* GeMgN2 in P3m1, +1% biaxial strain in the (0001) plane, other dimensions held: PBE computed smallest direct gap 0.159 eV [observed: GeMgN2 (Pna21): band gap 4.28 eV (film, optical transmittance)]
* Mo4SSe7 in P3m1, -2.4% biaxial strain in the (0001) plane: LDA computed smallest direct gap 1.284 eV
* Y3BAs4 in P3m1, at 8 GPa: revPBE computed smallest direct gap 0.404 eV
* GaN6Sc5 in Amm2, -1.5% biaxial strain in the (001) plane: r2SCAN computed smallest direct gap 1.926 eV
* CdMg4SSe4 in Imm2: PBE computed smallest direct gap 2.162 eV
* CsCuF2 in R-3m: PW91 computed smallest direct gap 0.479 eV
* Zn4SSe2Te in Pm: HSE06@PBE computed smallest direct gap 1.507 eV
* ordered Sn0.5Ge0.25Si0.25 in P3m1, at 4.5 GPa: HSE06 computed smallest direct gap 0.425 eV
* O4Sr2Zr in Pbam, -0.5% biaxial strain in the (010) plane: AM05 computed smallest direct gap 3.550 eV
* ordered In0.5Ga0.5P0.5As0.5 in Pmm2, -1.5% biaxial strain in the (001) plane: MS2 computed smallest direct gap 0.521 eV
* Sn2S3Se in P3m1: HSE06@PBE computed smallest direct gap 1.739 eV
* GaP, on the lattice of GaAs: PBE computed smallest direct gap 0.553 eV [observed: unstrained GaP (F-43m): smallest direct gap 2.77 eV (298 K, spectroscopic ellipsometry)]